Computed values

[RPBE] rock-salt cesium fluoride: isotropic shear modulus = 7.67 GPa, isotropic Young's modulus = 19.7 GPa, isotropic Poisson's ratio = 0.286, elastic constant C11 = 25.1 GPa, elastic constant C12 = 10.5 GPa, elastic constant C13 = 10.5 GPa; vs experiment: shear modulus = 9.61 GPa (NaCl structure, polycrystal, 298 K, Voigt-Reuss-Hill average of single-crystal constants, from single-crystal elastic constants), Young's modulus = 25.41 GPa (NaCl structure, polycrystal, 298 K, Voigt-Reuss-Hill average of single-crystal constants, from single-crystal elastic constants), Poisson's ratio = 0.318 (Voigt-Reuss-Hill average of Haussühl's measured elastic constants), C11 = 50.8 GPa (300 K), C12 = 15.4 GPa (rocksalt)
[BEEF-vdW, with its ensemble's spread] ZrCl4 in P2/c: formation energy = -1.97 eV per atom; vs experiment: formation enthalpy = -981.1 kJ/mol
[PBE+D3] B1 hafnium carbide: volume = 12.3 Å³ per atom
[DFT-LDA] VMoO5 (vanadyl molybdate) in #85: formation energy = -2.38 eV per atom
[BEEF-vdW] BaFe2Se3 in Pnma: spin moment of Fe = 2.96 μB; vs experiment: ordered moment = 2.8 μB (orthorhombic Pnma, powder, for Fe, neutron scattering)
[revTPSS] Bi12TiO20 in #197: isotropic shear modulus = 32.8 GPa, isotropic Young's modulus = 83.0 GPa, isotropic Poisson's ratio = 0.264, elastic constant C11 = 123 GPa, elastic constant C12 = 26.3 GPa, elastic constant C13 = 26.3 GPa; vs experiment: C11 = 112 GPa (295 K, piezoelectric resonance), C12 = 28 GPa (295 K)
[BEEF-vdW] B1 strontium selenide: formation energy = -2.14 eV per atom; vs experiment: formation enthalpy = -385.8 kJ/mol (298 K)
[vdW-DF3-opt2] Zn2MoO4(TeO3) in #4: lattice constant a = 5.174 Å, lattice constant b = 8.415 Å, lattice constant c = 7.250 Å, cell angle β = 99.41 degrees